1. ZnAuTi (P4mm, no. 99): PET-OMat-S (machine-learned potential) (remark: without LO-TO splitting) highest zone-center phonon 227 cm⁻¹
2. Zn4Cu3Ti (P4/mmm, no. 123): SevenNet-l3i5 (machine-learned potential) (remark: doubtful: it relaxed to a cell whose proportions differ from the given one's by over 8%; without LO-TO splitting) highest zone-center phonon 234 cm⁻¹
3. LiCa4P3N6 (Im-3m): HSE06 hybrid DFT (remark: without LO-TO splitting) highest zone-center phonon 1238 cm⁻¹
4. ZnS (P3m1, no. 156), -0.5% (10-10) biaxial strain: Stillinger-Weber (force field) (remark: without LO-TO splitting) highest zone-center phonon 476 cm⁻¹; vs observed: unstrained ZnS (F-43m): highest zone-centre phonon 277 cm⁻¹ (Raman scattering at room temperature)